Computed values

At the GGA-PBE level, a neutral Li vacancy (VLi) in lithium fluoride (LiF) (space group I4/mmm) (+0.5% biaxial strain in the (001) plane, 32-atom supercell) shows a theoretical widest gap near the Fermi level of 8.891 eV and a theoretical gap between filled and empty levels of 0.000 eV. Measurements on undoped LiF (rock salt, Fm-3m) find a band gap of 13.7 eV (mostly low-temperature values).
At the r²SCAN level, a B-for-Si substitution (BSi) (site 6 of 9) in GeSi9 (space group Cm) (11.1% B-doped) shows a theoretical widest gap near the Fermi level of 0.359 eV and a theoretical gap between filled and empty levels of 0.000 eV.
According to GGA-PBEsol, a neutral O vacancy (site 2 of 3) in LuGaO3 (space group C2/m) (30-atom cell) has a theoretical widest gap near the Fermi level of 2.142 eV and a theoretical gap between filled and empty levels of 2.142 eV.
At the GGA-PBEsol level, an Al-for-Ti substitution (AlTi) in titanium orthosilicate (TiSiO4) (space group F-43m) (1 in every 4 substituted) shows a theoretical widest gap near the Fermi level of 3.955 eV and a theoretical gap between filled and empty levels of 0.000 eV.
According to LDA, a neutral Al vacancy (VAl) (site 2 of 2) in defect chalcopyrite cadmium aluminum sulfide (space group I-4) (35-atom supercell) has a theoretical widest gap near the Fermi level of 2.203 eV and a theoretical gap between filled and empty levels of 0.085 eV. In experiments on undoped CdAl2S4 (tetragonal, I-4), the band gap is 4.2 eV (approximate).
At the HSE level, Ag2ReTcO8 (space group I-4) shows a theoretical widest gap near the Fermi level of 3.054 eV and a theoretical gap between filled and empty levels of 3.054 eV.
At the PW91 level, a B-for-Si substitution (BSi) in α-quartz silicon(IV) oxide (16.7% B-doped) shows a theoretical widest gap near the Fermi level of 5.646 eV and a theoretical gap between filled and empty levels of 0.046 eV. Experimentally, undoped SiO2 (quartz, P3121) has a band gap of 9.0 eV (approximate).
At the PBE0@PBE level, HgZnS2 (space group Cm) (biaxially strained by +0.5% in the ordered crystal's own (10-10) plane) shows a theoretical widest gap near the Fermi level of 2.095 eV and a theoretical gap between filled and empty levels of 2.095 eV.
According to HSE06@PBE, Mg4ZnSe5 (space group I4/m) has a theoretical widest gap near the Fermi level of 1.784 eV and a theoretical gap between filled and empty levels of 1.784 eV.
At the r2SCANh level, a neutral Cu interstitial in CsCl-type CsI (space group Pm-3m) (32-atom cell) shows a theoretical widest gap near the Fermi level of 2.759 eV, a theoretical gap between filled and empty levels of 1.150 eV, a net spin moment of the cell of 1 μB and a largest spin moment on one atom of 0.233 μB. In the lab, undoped CsI (Pm-3m) shows a band gap of 6.4 eV.
According to HSEsol, Cu substituting for Hf in HfO2 (space group Pca21) (1 in 8) has a theoretical widest gap near the Fermi level of 3.979 eV, a theoretical gap between filled and empty levels of 1.232 eV, a net spin moment of the cell of 1 μB and a largest spin moment on one atom of 0.424 μB. In the lab, HfO2 (phase not stated) shows a band gap of 5.6 eV (approximate, gate dielectric).
At the r²SCAN level, Bi substituting for Si in HfSiC2 (space group Cmc21) (under +1.5% of biaxial strain in the (10-10) plane (on the ordered crystal's own axes), 1 in 8) shows a theoretical widest gap near the Fermi level of 0.704 eV and a theoretical gap between filled and empty levels of 0.000 eV.
At the PBE0@PBE level, cinnabar (HgS) (space group P3221) shows a theoretical widest gap near the Fermi level of 2.641 eV and a theoretical gap between filled and empty levels of 2.641 eV. As measured, it has a band gap of 2.1 eV (cinnabar (alpha), direct).
At the HSE06@PBE level, a N-for-O substitution (NO) (site 2 of 6) in Ga3AlO6 (space group Cm) (1 in every 18 substituted) shows a theoretical widest gap near the Fermi level of 3.452 eV, a theoretical gap between filled and empty levels of 3.452 eV, a net spin moment of the cell of 1 μB and a largest spin moment on one atom of 0.297 μB. In the lab, Al0.5Ga1.5O3 (alloy, monoclinic beta, C2/m) shows a band gap of 5.15 eV (film, XPS energy loss onset).
According to PBE+D3(BJ), W3MoS8 (space group P-6m2) has a theoretical widest gap near the Fermi level of 0.823 eV and a theoretical gap between filled and empty levels of 0.823 eV. Experiment gives Mo0.25W0.75S2 (alloy, P63/mmc) a band gap of 2.27 eV (1 layer, 300 K, scanning tunnelling spectroscopy).
At the GGA-PBEsol level, a Se-for-N substitution (SeN) (6-fold site) in LaTaN2O (space group Fmmm) (1 in every 12 substituted) shows a theoretical widest gap near the Fermi level of 0.356 eV and a theoretical gap between filled and empty levels of 0.000 eV. In experiments on undoped LaTaN2O (perovskite), the optical gap is 2.0 eV (powder, from absorption onset wavelength, diffuse reflectance).
According to PBE0+D3(BJ), cubic calcium titanium trioxide (space group Pm-3m) has a theoretical widest gap near the Fermi level of 4.162 eV and a theoretical gap between filled and empty levels of 4.162 eV. Experiment gives CaTiO3 (Pnma) a band gap of 3.4 eV (n-type).
According to r²SCAN, a neutral Te-on-Se antisite defect (TeSe) (site 1 of 2) in Mo2SSe2Te (space group P3m1) (24-atom supercell) has a theoretical widest gap near the Fermi level of 0.510 eV and a theoretical gap between filled and empty levels of 0.510 eV.
According to HSE, a neutral Te vacancy (VTe) in WSTe (space group P-3m1) (-2.25% biaxial strain in the (0001) plane of the ordered structure, 24-atom supercell) has a theoretical widest gap near the Fermi level of 0.636 eV and a theoretical gap between filled and empty levels of 0.636 eV.
According to HSE06@PBE, InGa2AlO6 (space group Cm) has a theoretical widest gap near the Fermi level of 3.240 eV and a theoretical gap between filled and empty levels of 3.240 eV.
According to revPBE+D3(BJ), calcite-type nitrate of soda has a theoretical widest gap near the Fermi level of 3.138 eV and a theoretical gap between filled and empty levels of 3.138 eV.
According to GGA-PBE, a neutral Se vacancy (VSe) in a sheet of germanium(II) selenide (GeSe) (36-atom supercell) has a theoretical widest gap near the Fermi level of 0.712 eV and a theoretical gap between filled and empty levels of 0.712 eV.
At the HSE level, a neutral Pb vacancy in PbGeO3 (space group R3c) (30-atom cell) shows a theoretical widest gap near the Fermi level of 1.258 eV and a theoretical gap between filled and empty levels of 1.258 eV. In experiments on PbGeO3 (phase not stated), the optical gap is 3.94 eV (powder, nanostructure, flower-like microstructures of nanorods 100-300 nm wide, optical absorption edge).
According to HSEsol, β-tritin tetranitride has a theoretical widest gap near the Fermi level of 1.034 eV and a theoretical gap between filled and empty levels of 1.034 eV. In the lab, Sn3N4 (γ, spinel, Fd-3m) shows a band gap of 1.55 eV.